DFT results

At the optB88-vdW level, Cd3In (I4/mmm) (at 8 GPa) shows an atomic volume of 20.8 A^3/atom.
According to PBE, BiTe (Fm-3m) (+1.5% biaxial strain in the (110) plane) (remark: without LO-TO splitting) has a highest optical phonon frequency at Γ of 90 cm-1. As measured, BiTe (P-3m1) has a highest zone-centre phonon of 128 cm⁻¹ (film, Raman at room temperature).
At the rigid-ion Morse (force field) level, MnTiO$_{3}$-I shows an atomic volume of 11.2 A^3/atom. In experiments on it, the volume is 10.89 Å³/atom (diffraction).
According to HSE06@PBE, hexagonal SiSbAsO$_{7}$ (P6$_{3}$, hexagonal) (under biaxial strain of +2.4% in the (11$\bar{2}$0) plane, other dimensions fixed) has a theoretical smallest direct gap of 3.577 eV.
According to PBE, orthorhombic niobium nitride Nb$_{3}$N$_{5}$ (Cmcm, orthorhombic) (+2.4% [100] uniaxial strain) has an atomic volume of 13.1 A^3/atom.
According to PBE, orthorhombic BaCaAsI (Pmm2, orthorhombic) has an enthalpy of formation of -1.28 eV/atom.
At the HSE06@PBE level, monoclinic Na$_{2}$H$_{8}$AsPO$_{10}$ (Pm, monoclinic) (pressurized to 9 GPa) shows a theoretical smallest direct gap of 6.978 eV.
According to r2SCAN, monoclinic Sn$_{2}$Te$_{2}$SeS (Pm, monoclinic) has a density of states N(E) averaged over approximately E$_{F}$ ± 0.2 eV of 0.192 states/eV per atom.
According to PBEsol, a two-dimensional crystal of vanadium selenide VSe$_{2}$ has an E$_{vac}$ − E$_{CBM}$ of 5.48 eV.
At the PBEsol level, trigonal aluminum scandium gallium nitride AlSc$_{2}$Ga$_{3}$N$_{6}$ (P3m1, trigonal) shows a crystal density of 5.768 g/cm³, a mean NN distance of 2.124 Å, a unit-cell edge length a of 3.045 Å, a c of 14.70 Å and a mean bond length between the Al site and its 6 nearest neighbours of 2.090 Å.
At the PET-MAD-S 1.6+D3(BJ) (machine-learned potential) level, trigonal cesium gold sulfide Cs$_{4}$Au$_{6}$S$_{5}$ (P31m, trigonal) (ε$_{biax}$ = +1.5% in the (0001) plane) shows an atomic volume of 31.9 A^3/atom. In the lab, unstrained Cs4Au6S5 (P31m) shows a volume of 32.04 Å³/atom (diffraction).
At the WC level, epsilon-FeSi (P2$_{1}$3, cubic) (remark: doubtful: the gap is so narrow that the bands may be crossed or inverted) shows a theoretical smallest direct gap of 0.159 eV. Experimentally, FeSi (P213) has a smallest direct gap of 0.08 eV (single crystal, 4.2 K, infrared reflectivity and THz spectroscopy).
At the PW91 level, tetragonal manganese palladium antimonide MnPd$_{2}$Sb (P4/mmm, tetragonal) (ferromagnetic (100) planes stacked antiferromagnetically) (remark: doubtful: it includes the strain energy of another functional's geometry) shows an energy relative to the FM-initialized state of -48.18 meV per Mn atom.
At the PBE level, tetragonal thallium aluminum hydride TlAlH$_{4}$ (I$\bar{4}$m2, tetragonal) shows a crystal density of 4.236 g/cm³, a mean NN distance of 1.834 Å, a unit-cell edge length a of 6.795 Å, a c of 3.997 Å and a mean bond length between the Tl site and its 8 nearest neighbours of 2.844 Å.
According to EAM (force field), monoclinic Fe-Co compound Fe$_{3}$Co$_{2}$ (C2/m, monoclinic) (remark: without LO-TO splitting) has a highest optical phonon frequency at Γ of 305 cm-1.
At the CHGNet 0.3.0 (machine-learned potential) level, W2MoO9 (P-3m1) (-0.8% uniaxial strain along [0001]) shows an atomic volume of 14.3 A^3/atom.